compound; space group; case; functional; remark; result; measured
HfSnGe2O8; C2/m; -; r²SCAN-L; -; atomic volume 11 Å^3/atom; -
L12 Au₃Ni; -; -; HSE06; -; E_f 0.1 eV atom⁻¹; -
monoclinic Br₃I₂In₃Tl₂; C2/m; -; PBEsol; doubtful; "mean clamped-ion dielectric constant 6.800; orientationally averaged refractive index in the long-wavelength limit 2.608"; -
tetragonal Au₂ReTi₃; P4/mmm; -; PET-OMat-S (machine-learned potential); -; E_f -0.4 eV atom⁻¹; -
tetragonal BHf₅N₄; I4/m; under 6 GPa pressure; PET-OMAD-S (machine-learned potential); -; atomic volume 12 Å^3/atom; -
cubic BiCaNa; F-43m; -; mBEEF; -; E_f -0.7 eV atom⁻¹; -
O1-nickel dioxide; -; [11-20], [0001] shear strain component = +1.5%; HSE06+D3; -; calculated E_gap 2.7 eV; -
monoclinic Al₂Bi₃Ga₂Sb; C2; -; TPSSh; doubtful: it includes the strain energy of another functional's geometry; E_mix (ref. GaAlBi₂ and GaAlSb₂, both I-42d) 5.122 meV atom⁻¹; -
rhombohedral Pb₅S₄Se; R3m; with the lattice vectors of Hg₅S₄Se; HSE06; -; calculated lowest direct bandgap 0.779 eV; -
orthorhombic Ga₆PSb₅; Pmm2; -; HSE06; -; calculated lowest direct bandgap 0.637 eV; -
rhombohedral GeSbTe₃; R3m; -2.4% uniaxial strain parallel to [1-100]; r²SCAN+rVV10; -; atomic volume 30 Å^3/atom; -
LaPd2Al; R-3m; -; PET-OMAD-S (machine-learned potential); -; incompressibility 80 GPa; -
CdSiN2; I-42d; -; r2SCAN; without LO-TO splitting; ω_max(Γ) 923 cm^-1; -
rhombohedral Ag₂InSb₂Sn; R3m; -2.25% uniaxial strain parallel to [0001]; r2SCAN; -; "cell parameter a 5.010 angstrom; lattice parameter c 21.17 angstrom; ρ 7.498 g cm⁻³; nearest-neighbor distance averaged over all atoms 2.823 angstrom; shortest bond length from Ag to its first coordination sphere 2.810 angstrom; first-shell Ag bond distance (max.) 3.008 angstrom"; -
rock salt quicklime; -; -; vdW-DF3-opt1; -; atomic volume 14 Å^3/atom; volume = 13.94 Å³/atom (298 K, diffraction)
InGaPSb; Pmn21; -; PBEsol; -; E_f -0.1 eV atom⁻¹; -
trigonal InSiTe₃; P-31m; biaxially strained by +2.4% in the (0001) plane; r²SCAN+D3(BJ); without LO-TO splitting; ω_max(Γ) 487 cm^-1; -
hexagonal Mg₃Si₂Y₃Zn; P-62m; -; LDA; -; near-Fermi-level density of states (DOS, window half-width ≈ 0.2 eV) 0.516 states/eV per atom; -
BaMgPt2Zn; I-4m2; -; LDA; -; atomic volume 20 Å^3/atom; -
tetragonal BMg₂Pt₄Zn₂; I4/mmm; -; r2SCAN; -; near-Fermi-level density of states (DOS, window half-width ≈ 0.2 eV) 0.280 states/eV per atom; -
Lu3ScB8; P6/mmm; -1% biaxial strain in the (11-20) plane; r2SCAN; -; atomic volume 11 Å^3/atom; -
cubic Al₄As₃Sb; P-43m; -; r2SCAN; -; "orientationally averaged effective hole mass (harmonic average) 0.239 m0; maximum phonon frequency at Γ (simulation cell) 393.1 cm^-1; E_mix (ref. AlAs and AlSb, both F-43m) 31.43 meV atom⁻¹"; -
tetragonal Be₂NaP₂Rb; P4mm; -; PBEsol; -; atomic volume 19 Å^3/atom; -
cubic Ba₆HfO₈; Fm-3m; -; HSE06; -; atomic volume 21 Å^3/atom; -